DFT results

formula; space group; experimental value; functional; result
rhombohedral Lu₂Zn₁₇; R3̄m, rhombohedral; volume = 15.85 Å³/atom (diffraction); GGA-PBE; volume 15.8 Å³/atom
orthorhombic TaON (tantalum oxide nitride); Pca2₁, orthorhombic; -; r2SCAN+rVV10; "density 11.31 g/cm³; energy above competing phases 56 meV/atom; cohesive energy 7.52 eV/atom"
rhombohedral La₃SbSe₃; R3c, rhombohedral; -; HSEsol; energy of formation -2.09 eV/atom
monoclinic Na₃Bi₅O₁₂; Pm, monoclinic; -; r²SCAN; energy of formation -1.24 eV/atom
trigonal RuTcCl₆; P3̄1m, trigonal; -; r2SCAN+rVV10; "density 3.69 g/cm³; cohesive energy 3.58 eV/atom"
LaLuAl2O6; Imm2; -; r²SCAN; energy of formation -3.56 eV/atom
orthorhombic NbSn₁₃; Amm2, orthorhombic; -; r²SCAN; "density 7.10 g/cm³; energy above competing phases 129 meV/atom; cohesive energy 3.38 eV/atom; states at Fermi level 0.42 per eV per atom"
tetragonal Ti₂FeSi₂; P4/mbm, tetragonal; -; r²SCAN; calculated band gap 0.00 eV
tetragonal SrTiGe; P4/nmm, tetragonal; -; GGA-PBE; net moment 0.00 μB/atom
orthorhombic EuIrPt; Imma, orthorhombic; -; r²SCAN; volume 18.8 Å³/atom
orthorhombic Cu₂ZnGa₂S₅; C222, orthorhombic; -; r²SCAN; energy of formation -0.76 eV/atom
trigonal VReCl₆; P3̄1m, trigonal; -; HSE; "largest atomic moment 2.23 μB; magnetisation 0.00 T; lead of parallel spins over the best other order -123 meV per magnetic atom"
hexagonal YFe₃Co₂; P6/mmm, hexagonal; -; GGA-PBE; "density 7.19 g/cm³; energy above competing phases 17 meV/atom; cohesive energy 4.92 eV/atom; states at Fermi level 0.98 per eV per atom"
monoclinic SrReO₂F₂; Pc, monoclinic; -; r²SCAN; "largest atomic moment 1.12 μB; magnetisation 0.00 T; lead of parallel spins over the best other order -281 meV per magnetic atom"
PdSCl; C2/m; -; rev-vdW-DF2; energy of formation -0.48 eV/atom
orthorhombic La₂Ni₂O₅; Imm2, orthorhombic; -; r2SCAN+U; "density 6.48 g/cm³; energy above competing phases 172 meV/atom"